Computed values

Experiment gives Ga1 P1 (F-43m) a highest zone-centre phonon of 367.3 cm⁻¹ (zinc blende, 300 K, Raman scattering). When Ga1 P1 is calculated with GFN1-xTB (tight binding) (remark: without LO-TO splitting), the highest zone-center phonon is 301 cm⁻¹.
We ran PBEsol on cubic Al1 Co1 (space group P2₁3, no. 198) (+2.4% shear deformation between [110] and [001]) and found that its density of states within about 0.2 eV of the Fermi level is 0.776 states/eV per atom, its energy relative to the unstrained cell is 1.837 meV/atom and its shear stress is 2.046 GPa.